DFT results

KRbMgZn2Se4 (space group Cm) was studied in HSE06, where its calculated E_gap equals 2.91 eV. ZrSiC2 (space group R3m) was studied in CHGNet 0.3.0 (machine-learned potential) (remark: without LO-TO splitting), where its highest Γ-point phonon frequency equals 840 cm⁻¹. In5P3As2 (space group C2) was studied in HLE16, where its mh* (harmonic average over directions) equals 0.161 m0. TiPd2In (space group P4/mmm) was studied in vdW-DF-cx, where its mean density of states in a window of roughly ±0.2 eV centred on EF equals 0.567 states/eV per atom and its Fermi-surface average of vF equals 3.498 10⁵ m/s. When unstrained GeO2 (P42/mnm) is measured, the electronic permittivity is 4.4 (along c). When unstrained GeO2 (amorphous) is measured, the refractive index is 1.616 (at 589 nm). Within PBEsol, cristobalite-type GeO2 (space group P4_12_12) (-1.5% biaxial strain in the (100) plane) is found to have a lowest ω_opt(Γ) (< 0 if imaginary) of 71.14 cm⁻¹, an average ε∞ of 3.032 and a directionally averaged long-wavelength refractive index of 1.741. Within PBEsol, Ti2V3Cr (space group R-3m) is found to have a c33 of 247.8 GPa, a c44 of 30.01 GPa, a Poisson's ratio νH in the Hill approximation of 0.400, an aggregate compressional wave velocity VP of 6.123 km s⁻¹, a shear sound speed (polycrystalline) of 2.503 km s⁻¹ and a Debye temperature derived from elastic moduli of 349.6 K. SrInAlTe4 (space group P4/nbm) was studied in PBEsol, where its formation enthalpy equals -0.77 eV per atom. Within HSE06+D3, HP1-SiS2 is found to have a calculated direct gap Eg,dir of 4.530 eV. Within PBEsol+D3, Ba2HgTe2F2 (space group P-4m2) is found to have a formation enthalpy of -2.35 eV per atom. Within PET-OMat-S (machine-learned potential), Pt8Pd (space group I4/mmm) is found to have a bulk modulus B of 239 GPa. In the lab, NaMgAs (P4/nmm) shows a volume of 23.26 Å³/atom (diffraction). NaMgAs (space group F-43m) was studied in rSCAN, where its volume per atom equals 22.9 Å^3/atom. Within MACE-MPA-0 (machine-learned potential), CaZnPN (space group P4/nmm) is found to have a volume per atom of 15.4 Å^3/atom. Within HLE17, Zr2CN4 (space group P-3m1) is found to have an electron effective mass m* of 0.77 m0. Within PET-OMat-S (machine-learned potential), Ta4GeSn3 (space group Cm) is found to have a volume per atom of 19.6 Å^3/atom. Sb3Se2 (space group R-3m) was studied in BEEF-vdW, where its volume per atom equals 29.6 Å^3/atom. Within vdW-DF3-opt1, Ba2Ag (space group I4/mcm) (remark: without LO-TO splitting) is found to have a highest Γ-point phonon frequency of 86 cm⁻¹.